Simulation summary

compound; space group; system; method; result; lab value
rock-salt magnesium selenide; Fm3̄m; -; PBEsol; "lattice parameter a 5.447 Å; mass density 4.244 g/cm3; average nearest-neighbor distance 2.724 Å; shortest Mg–X distance (X any atom) 2.724 Å"; a = 5.45 Å (rock-salt, 298 K), density 4.21 g/cm³ (rock salt)
rutile germanium oxide; -; -; PBEsol; "Voigt–Reuss–Hill shear modulus 132.5 GPa; Young's modulus (Voigt–Reuss–Hill average) 333.4 GPa; elastic stiffness coefficient c11 293.1 GPa; elastic stiffness coefficient c12 171.9 GPa; elastic stiffness coefficient c13 166.6 GPa; elastic stiffness coefficient c33 533.9 GPa"; shear modulus 150 GPa (tetragonal), Young's modulus 378 GPa (tetragonal, isotropic average), C11 337.2 GPa (rutile structure, 298 K), C12 188.2 GPa (rutile structure, 298 K), C13 187.4 GPa (single crystal, ultrasonics), C33 599.4 GPa (rutile structure, 298 K)
Zn2STe; P3m1; +1% biaxial strain in the (0001) plane; PBEsol; "elastic stiffness coefficient c33 115.8 GPa; elastic stiffness coefficient c44 22.06 GPa; E(ε) − E(0) 1.200 meV/atom; ⟨σ∥⟩ (tension positive) 1.140 GPa; Hill-averaged Poisson ratio 0.300; aggregate compressional wave velocity VP 4.255 km s⁻¹"; -
CNNbZr; P3m1; -; PBE; heat of formation -1.07 eV/atom; -